First-principles data

With PBEsol, we obtain for the Hf-Mo-Ga compound Hf4MoGa (P4/mcc) a volume of 19.5 Å³/atom.

Calculations on the Pt-Co-Cu-Al compound Pt3CoCu6Al2 (Cm) with SevenNet-0 (machine-learned potential) yield a formation energy of -0.30 eV per atom.

With PBEsol+DMFT, we obtain for GdPd3B (gadolinium palladium boride) (Pm-3m) a quasiparticle mass enhancement of 1.022.

Calculations on Ba2LaNbO6 (barium lanthanum niobium oxide) (C2/m) with vdW-DF2 yield a volume of 17.2 Å³/atom. In the lab, Ba2LaNbO6 (C2/m) shows a volume of 16.10 Å³/atom (diffraction).

With r2SCAN, we obtain for NiMoH6 (nickel molybdenum hydride) (R-3m) an average DOS within approximately ±0.2 eV of the Fermi level of 0.326 states/eV per atom, a G_Hill of 54.11 GPa, an isotropic Young's modulus in the Voigt–Reuss–Hill (VRH) scheme of 145.6 GPa, a ν_H of 0.346, an isotropic aggregate V_P of 6.261 km/s and a S-wave velocity of the polycrystalline material of 3.040 km/s.

Calculations on CaZn2Bi2 (P-3m1) with PBEsol (remark: doubtful: the cell is unstable against strain in DFT) yield an elastic constant C11 of 70.28 GPa, an elastic constant C12 of 35.16 GPa, an elastic constant C13 of 26.95 GPa, an elastic constant C33 of 64.59 GPa and an elastic constant C44 of -11.64 GPa.

Calculations on ZrTaGaC (P-6m2) with PBEsol yield a formation energy of -0.67 eV per atom.

With LDA, we obtain for SrCuCrS3 (P21/m) (spins parallel) a largest on-site spin moment of 2.857 Bohr magnetons.

With PET-MAD-S 1.6 (machine-learned potential), we obtain for Pd4Cu5 (C2/m) an incompressibility of 148 GPa.

With r2SCAN, we obtain for the Cu-Ni-Sn compound Cu2Ni3Sn2 (C2/m) (at 6 GPa) a d_max from Cu to its first coordination shell of 2.750 Å and a ΔV/V of -4.733 %.

With PET-OMat-S (machine-learned potential), we obtain for CaPb2NAs (P4/mmm) a formation energy of -0.09 eV per atom.

With LDA, we obtain for hexagonal lithium peroxide an electron effective mass of 0.95 m_e.

Calculations on TiCo (Pm-3m) (+2% biaxial strain in the (110) plane) with BEEF-vdW yield a volume of 13.6 Å³/atom.

With r2SCAN, we obtain for Ru2Co5 (R-3m) a formation energy of 0.12 eV per atom.

Calculations on La3ZnO (Pm-3m) with HSE06 (remark: doubtful: it includes the strain energy of another functional's geometry) yield a formation energy of -1.31 eV per atom.

Calculations on IrGe (P63/mmc) with PET-OMAD-S (machine-learned potential) (remark: without LO-TO splitting) yield a highest Γ-point phonon frequency of 227 cm⁻¹.

Calculations on the Sc-Mn-Ru compound Sc4MnRu (Pmmn) with PBEsol yield a magnetization M of 0.39 μB per atom.

With r2SCAN, we obtain for PdRu6Sn4 (P3m1) a magnetization M of 0.32 μB per atom.

Calculations on CuIn4GaO8 (copper indium gallium oxide) (F-43m) with MACE-MPA-0 (machine-learned potential) yield a formation energy of -1.52 eV per atom.

Calculations on C4H12Br4FeP (F-43m) with HSE06+D3 yield a largest on-site spin moment of 3.949 Bohr magnetons.

Calculations on the Ag-Cu compound Ag5Cu (P4/mmm) with TM yield a formation energy of 0.04 eV per atom.

Calculations on WPt6Ga (P4/mmm) with LDA yield a volume of 14.6 Å³/atom.

Calculations on CdCuAgSiSe4 (I-4) with PBEsol yield a formation energy of -0.34 eV per atom.

Calculations on In2Sb2S3Te3 (P2/m) with rev-vdW-DF2 (remark: doubtful) yield an average DOS within approximately ±0.2 eV of the Fermi level of 0.243 states/eV per atom.